Calculated properties

Q: What does ωB97X give for Ba₃ZnP₂O in #123 (pressure: 3 GPa)?
A: The calculated energy band gap is 5.58 eV.

Task: estimate the HSE06 hybrid DFT result for SrY₃Mg₄ in #123 (at the lattice parameters of SrCa₃Mg₄).
Answer: calculated energy band gap 0.00 eV

Q: What does optB88-vdW give for HfSTe in #11?
A: The calculated energy band gap is 0.00 eV.

Q: What does r2SCAN meta-GGA give for SrMg6Al2 in P4/mmm (+1.5% biaxial strain in the (001) plane)?
A: The calculated energy band gap is 0.00 eV.

As measured, GaTe0.5Se0.5 (alloy, monoclinic, C2/m) has a band gap of 1.8 eV (nanostructure, photoluminescence).
Q: What does HSE06+D3 give for Ga₂TeSe in #156 (P3m1-ordered, unlike-pair fraction 0%)?
A: The calculated energy band gap is 1.32 eV.

Task: estimate the HSE06+D3(BJ) result for Ti4ZrSe10 in P-3m1 (remark: doubtful).
Answer: calculated energy band gap 0.25 eV

Q: What does r2SCANh give for Ag₂CdSiS₂Se₂ in #5 (+1.6% (001) biaxial strain)?
A: The calculated energy band gap is 1.66 eV.

Q: What does DFT (PBEsol) give for Lu₃NiGa₂Mg₃ in #189?
A: The calculated energy band gap is 0.00 eV.

Task: estimate the HSE06+D3(BJ) result for Cr₂S₃Se in #156.
Answer: calculated energy band gap 0.65 eV

Q: What does DFT-LDA give for PdO₂F₂ in #2 (+0.8% (100) biaxial strain)?
A: The calculated energy band gap is 0.88 eV.

Q: What does r2SCAN meta-GGA give for Ba₅As₃ in #193 (+1.5% (0001) biaxial strain)?
A: The calculated energy band gap is 0.00 eV.

Q: What does HSE06+D3 give for Ga₃AlSe₃S in #156 (+1.5% equibiaxial strain in (0001), other strain components zero)?
A: The calculated energy band gap is 1.89 eV.

Q: What does HSE06 hybrid DFT give for AlGaP₂Te₄Se₄ in #1 (under uniaxial strain of +1% in the [100] direction)?
A: The calculated energy band gap is 1.50 eV.

As measured, unstrained ZrSiS (tetragonal layered, P4/nmm) has a band gap of 0 eV (metallic, no gap).
Task: estimate the rSCAN result for ZrSiS (zirconium silicon sulfide) in #129 (-2% (110) biaxial strain).
Answer: calculated energy band gap 0.00 eV

Q: What does DD-r2SCANH give for YLuAl₂O₆ in #164 (under uniaxial strain of +2% in the [11̄00] direction)?
A: The calculated energy band gap is 6.46 eV.

Task: estimate the SCAN0 result for AlGaN₂ in #156 (under uniaxial strain of +2.4% in the [112̄0] direction).
Answer: calculated energy band gap 4.61 eV